Task: estimate the DFT (r2SCAN) result for K2Mo2O7 (P21/c).
Answer: mass density 3.95 g/cm³, ΔE vs. competing phases 20 meV atom⁻¹ and cohesive energy Ec 5.22 eV/atom

Q: What does DFT (r2SCAN) give for HgPb2P2 (No. 164)?
A: The magnetization M is 0.0 μB per atom.

Task: estimate the r2SCAN+rVV10 result for CsMgBi (No. 129).
Answer: formation enthalpy -0.6 eV/atom

Q: What does r2SCAN with spin-orbit coupling give for GaSiTe (R-3m)?
A: The E_inv (r2SCAN, negative for inverted bands) is 1.19 eV.

Task: estimate the linear response in PBEsol result for A15 Mo3Re.
Answer: λ 0.80
In experiments on Re0.25Mo0.75 (alloy, Im-3m), the electron–phonon coupling constant is 0.69 (by McMillan's formula, McMillan formula).

Q: What does r2SCAN+rVV10 give for HfSe2Cl2 (No. 12)?
A: The mean atomic volume is 24 A^3/atom.

Q: What does DFT (r2SCAN) give for LiCdSb (F-43m)?
A: The formation enthalpy is -0.3 eV/atom.

Q: What does r2SCAN, of the electrons alone, at long wavelengths give for Pb3O4 (P42/mbc)?
A: The refractive index (RI) is 2.294 and the birefringence is 0.032.
In experiments on it, the refractive index is 2.42 (at 589 nm) and the size of the birefringence is 0.01 (tetragonal, at 589 nm).

Task: estimate the r2SCAN+rVV10 result for SrAu2Al (No. 194).
Answer: formation enthalpy -0.7 eV/atom

Task: estimate the hybrid DFT (HSE06) result for CsNaCuI3 (No. 63).
Answer: calculated minimum direct band gap 3.91 eV

Q: What does a learned potential, Reuss's bound at 300 K, on a structure that the potential relaxed and DFT didn't give for Lu3MnPd8Sn4 (No. 221)?
A: The bulk modulus in the Reuss approximation at 300 K computed with a machine-learned force field is 126 GPa.

Task: estimate the the Bethe-Salpeter equation (on r2SCAN's bands) result for Cs3Ta3O6(BO3)2 (No. 157).
Answer: BSE binding energy of the lowest singlet exciton 0.402 eV, energy difference ΔE between the first non-dark singlet state and the lowest singlet state 0.000 meV and exciton singlet–triplet splitting 7.4 meV

Task: estimate the hybrid DFT (HSE06) result for MgAl2As2 (No. 166).
Answer: magnetization M 0.0 μB per atom

Task: estimate the DFT (PBEsol) result for Ca2InN (No. 63).
Answer: intrinsic coherence length ξ0 199 nm, product λ⟨ω²⟩ of EPC constant and mean square phonon frequency 125 meV², superconducting gap variation over the Fermi surface 112 %, λL (clean limit) 89 nm and ω_log 6.8 meV

Task: estimate the DFT (r2SCAN) result for Sr(BF4)(HF2) (P2).
Answer: magnetization M 0.0 μB per atom

Task: estimate the r2SCAN+rVV10 result for Sr2NI (R-3m).
Answer: energy separation between the highest and second-highest valence bands at the VBM k-point 0.04 eV, minimum CB to CB+1 separation ΔE_min around the CBM 1.23 eV, minimum VB1–VB2 splitting over states near the VBM 0.00 eV and limited electron DOS mass 1.24 m_e

Task: estimate the r2SCAN+rVV10 result for chervetite (lead(II) pyrovanadate).
Answer: formation enthalpy -2.2 eV/atom
As measured, it has a formation enthalpy of -509.9 kcal/mol, or -2.01 eV/atom (powder, 298.15 K, from the elements, solution calorimetry).

Q: What does DFT (PBEsol) give for Li3CaCu2 (No. 191)?
A: The mass density is 3.00 g/cm³ and the DOS(EF) is 0.41 per eV per atom.

Q: What does DFT (r2SCAN) give for Bi2GaSe4Cl (No. 12)?
A: The magnetization M is 0.0 μB per atom.

Q: What does DFT (r2SCAN) give for Li5OsIrSi3 (No. 160)?
A: The mass density is 5.98 g/cm³ and the DOS(EF) is 0.381 per eV per atom.

Task: estimate the HSE06+D3 result for Sn2SeS (Pmc21).
Answer: calculated minimum direct band gap 1.12 eV, mass density 5.91 g/cm³ and ΔE vs. competing phases 7 meV atom⁻¹

Q: What does r2SCAN, of the electrons alone, at long wavelengths give for IO3 (R-3)?
A: The refractive index (RI) is 2.710 and the birefringence is 0.162.

Task: estimate the r2SCAN+rVV10 result for cesium hexafluoroaurate(V) (CsAuF6) (No. 148).
Answer: mean atomic volume 17 A^3/atom

Task: estimate the DFT (r2SCAN) result for thallium tetrafluoroaluminate (TlAlF4) (No. 140) (remark: without LO-TO splitting).
Answer: highest optical phonon frequency at Γ 656 cm-1

Q: What does r2SCAN+rVV10 give for Na3NiGe3 (Cmcm) (wavelength: 633, thickness: 10)?
A: The b* value is 10, the C* is 10, the solar absorptance of a flat surface is 58 %, the luminous transmittance in daylight (10 nm film) is 46 %, the width of the hyperbolic energy window is 0.60 eV and the polarization contrast in reflectance at 633 nm is 24 points.

Task: estimate the r2SCAN+rVV10 result for Na2Au (No. 139).
Answer: formation enthalpy -0.2 eV/atom

Q: What does DFT (PBEsol) give for Sc5Zr3In4N4 (P3m1)?
A: The mean atomic volume is 17 A^3/atom.

Q: What does PET-OMAD, anharmonic (SCPH), on a structure that the potential relaxed and DFT didn't give for KYSi (P4/nmm) (temperature: 300)?
A: The lowest static phonon frequency in the supercell at 300 K (SCPH, machine-learned potential) is 8 cm-1, the static ω of the softest cell-doubling phonon (T = 300 K, SCPH, ML potential) is 8 cm-1, the static-limit frequency of the softest q = 0 optical phonon (if polar) at 300 K from SCPH with a machine-learned force field is 53 cm-1, the degree of anharmonicity σ at 300 K from SCPH with a machine-learning potential is 0.23, the F_vib(300 K, SCPH, MLIP) is -42.9 meV atom⁻¹ and the onset temperature of phonon stability (SCPH, ML potential) is 220 K.

Q: What does DFT (r2SCAN) give for CaSc2TlC (No. 123)?
A: The mass density is 5.53 g/cm³, the cohesive energy Ec is 4.43 eV/atom and the DOS(EF) is 0.793 per eV per atom.

Task: estimate the r2SCAN+rVV10 result for KLiBe2F6 (P1).
Answer: magnetization M 0.0 μB per atom

Task: estimate the hybrid DFT (HSE06) result for Ca3SiO (No. 166).
Answer: calculated minimum direct band gap 1.21 eV, mass density 2.59 g/cm³ and ΔE vs. competing phases 31 meV atom⁻¹
Measurements on Ca3SiO (Pnma) find a band gap of 0.87 eV (powder, diffuse reflectance).

Task: estimate the DFT (r2SCAN) result for SrIn2 (P63/mmc).
Answer: ρph(300 K) along the most conductive axis 34.99 μΩ·cm, ratio of the largest to the smallest principal resistivity 2.26, phonon contribution to the resistivity at 77 K (Ziman formula, r2SCAN meta-GGA) 8.75 μΩ·cm, temperature coefficient of the phonon-limited resistivity at 300 K in r2SCAN 0.345 % per K, electron transport lifetime τtr at 300 K (Drude model, r2SCAN) 43.8 fs and intraband plasma energy at the r2SCAN level 1.61 eV